compound & symmetry & expt. & theory & volume per atom [A^3/atom] \\
\hline
Zn$_{16}$GeSi$_7$O$_{32}$ & No. 82 & - & r²SCANh & 11.3 \\
AcSeBr & No. 14 & - & r²SCAN+rVV10 & 35.6 \\
PdAu$_2$Ga$_3$ & No. 11 & - & DFT-r2SCAN & 17.0 \\
antiperovskite Sc$_3$InC & - & - & r²SCAN+rVV10 & 18.6 \\
beta-As$_2$Te$_3$ & No. 166 & As2Te3 (C2/m): volume = 28.25 Å³/atom (diffraction) & optB86b-vdW & 28.1 \\
InAl4Sb5 & Imm2 & - & r²SCAN+rVV10 & 30.2 \\
YAg$_3$Cl$_6$ & No. 148 & - & DFT-r2SCAN & 25.3 \\
Bi$_2$Te$_2$Se & No. 166 & - & HSE06+D3 & 30.5 \\
Sn$_3$Te$_4$ & No. 166 & - & r²SCAN+rVV10 & 31.9 \\
Y$_2$Rh$_3$Ge & No. 166 & - & DFT-r2SCAN & 17.6 \\
KCo$_2$Si$_2$ & No. 139 & - & DFT-r2SCAN & 18.4 \\
CaBeO$_2$ & No. 152 & - & DFT-HSE06 & 10.5 \\
LiAgO & No. 139 & - & DFT-HSE06 & 13.3 \\
KNa$_2$GdI$_6$ & No. 146 & - & r²SCAN+rVV10 & 40.7 \\
HfAl$_4$C$_4$ & No. 164 & - & DFT-r2SCAN & 11.6 \\
Sr2CeNb2N6 & I4/mmm & - & DFT-HSE06 & 14.7 \\
Ta$_2$Al & No. 140 & - & DFT-r2SCAN & 17.1 \\
Pd12Au3Sb & Im-3m & - & DFT-r2SCAN & 15.6 \\
ScMn$_2$Al$_5$ & No. 139 & - & DFT-r2SCAN & 15.4 \\
NbS$_2$Br$_2$ & No. 12 & - & r²SCAN+rVV10 & 24.4 \\
Sn$_4$SI$_6$ & No. 12 & volume = 35.67 Å³/atom (diffraction) & r²SCAN+rVV10 & 35.8 \\
Na4OBr2 & I4/mmm & volume = 21.77 Å³/atom (diffraction) & DFT-r2SCAN & 21.2 \\
Dy$_3$InSe$_2$ & No. 71 & - & r²SCAN+rVV10 & 25.2 \\
witherite (BaCO3) & Pnma & volume = 15.23 Å³/atom (298 K, diffraction) & DFT-r2SCAN & 15.3 \\